Computed values

wurtzite gallium(III) phosphide (P63mc) / DFT (PBE) (remark: doubtful) / static dielectric constant 12.6 [measured: GaP (zinc blende, F-43m): static permittivity = 11.11 (300 K)]
InAlO3 (P63/mmc) / DFT (PBE) / formation energy -2.23 eV/atom
MgIn3 (P4/mmm), input structure: Cmmm, No. 65 / DFT (PBE) / elastic constant C33 52.66 GPa / elastic constant C44 10.04 GPa / energy relative to the P4/mmm structure 0.00 meV/atom / Poisson's ratio (Hill average) 0.370 / longitudinal speed of sound in a polycrystal 2.889 km/s / transverse speed of sound in a polycrystal 1.312 km/s
ZrS2 (zirconium(IV) sulfide) (I41/amd) / DFT (PBEsol) (remark: doubtful: the gap is so narrow that the bands may be crossed or inverted) / theoretical smallest direct gap 0.539 eV
SnSiO4 (Cmmm), +4.5% [010]/[100] shear strain / DFT (PBEsol) / electron effective mass 0.27 m_e
Bi3GaBr3 (Pm-3m) / PET-OMat-S (machine-learned potential) / formation energy -0.22 eV/atom
PtCoAl4 (I422) / RPBE / elastic constant C33 197.5 GPa / elastic constant C44 44.22 GPa / Poisson's ratio (Hill average) 0.359
TiNbC2 (P4/mmm) / MS2 (remark: doubtful: it includes the strain energy of another functional's geometry) / energy relative to the R-3m order 5.090 meV/atom
MgZnO2 (P-3m1), uniaxial strain ε = -2.4% along [11-20] / HSE06@PBE / theoretical band gap 3.76 eV [measured: Mg0.5Zn0.5O (alloy): band gap = 4.5 eV (film, metastable solid solution)]
CaMnSO2 (P4/mmm) / WC / magnetic moment 0.00 μB/atom
Pt2CuAu (Fm-3m) / DFT-LDA (remark: doubtful: it includes the strain energy of another functional's geometry) / formation energy 0.10 eV/atom
GaAs (gallium(III) arsenide) / GFN1-xTB (tight binding) / bulk modulus 56 GPa [measured: bulk modulus = 75 GPa (cubic)]
In6SbBi (P-6m2) / r2SCAN meta-GGA (remark: doubtful) / density of states within about 0.2 eV of the Fermi level 0.534 states/eV per atom
alpha-SnO (P4/nmm), +2% biaxial strain in the (001) plane / rVV10 / energy relative to the unstrained cell 6.840 meV/atom / mean in-plane stress, positive in tension 2.847 GPa
ScAl3N4 (P3m1), under an applied pressure of 8 GPa / DFT (PBEsol) / change in volume -3.984 %
Sr2ZrRuO6 (P4/mmm) / SevenNet-l3i5 (machine-learned potential) / lowest optical phonon at the zone centre (negative if imaginary) -133.4 cm⁻¹
TiPTe3, 2D sheet / DFT (PBEsol) (remark: doubtful) / density of states at the Fermi level 0.404 states/eV per atom / spin polarisation near the Fermi level 37.04 % / largest spin moment on one atom 0.795 μB
ZnHfSi2O7 (C2) / DFT-LDA / theoretical smallest direct gap 4.050 eV
CoSbS (P213), -1.5% uniaxial strain along [001], other dimensions held / DFT (PBE) / energy relative to the unstrained cell 3.164 meV/atom / uniaxial stress, positive in tension -3.987 GPa
KScTi2O6 (Fm-3m) / r2SCAN meta-GGA / electron effective mass 0.62 m_e
SnZnSe2 (I4/mcm) / PET-OMAD-S (machine-learned potential) (remark: doubtful) / bulk modulus 64 GPa
GeSiO4 (Cmmm), using the TiSiO4 cell parameters / revPBE (remark: without LO-TO splitting) / highest zone-center phonon 786 cm-1
V2WHf2C5 (R-3m) / DFT (PBEsol) / density of states within about 0.2 eV of the Fermi level 0.322 states/eV per atom
ScSn3N4 (Pm-3m) / r2SCAN meta-GGA / volume 13.5 Å³/atom
Li2Fe3AsO8 (R-3m) / PBE+U / volume 10.8 Å³/atom
wurtzite boron nitride, uniaxial strain ε = +3% along [0001] / DFT (PBEsol) / volume 6.0 Å³/atom [measured: unstrained BN (F-43m): volume = 5.91 Å³/atom (diffraction)]
LiNbO3-type lithium metatantalate / PET-MAD-S 1.6 (machine-learned potential) / volume 10.5 Å³/atom [measured: volume = 10.56 Å³/atom (diffraction)]
Cu2ZrP2 (P-3m1) / SCAN / theoretical band gap 0.00 eV
AgIn4 (Ccce) / DFT (PBE) / density of states within about 0.2 eV of the Fermi level 0.412 states/eV per atom
PbCdBr4, 2D sheet / DFT (PBE) / theoretical smallest direct gap 3.486 eV
LiBiO3 (lithium bismuthate) (R-3c), using the LiNbO3 cell parameters / DFT (PBE) / electron effective mass 0.51 m_e
TeSe5 (C2), under an applied pressure of 3 GPa / PET-OMAD-S+D3(BJ) (machine-learned potential) / lowest optical phonon at the zone centre (negative if imaginary) 47.14 cm⁻¹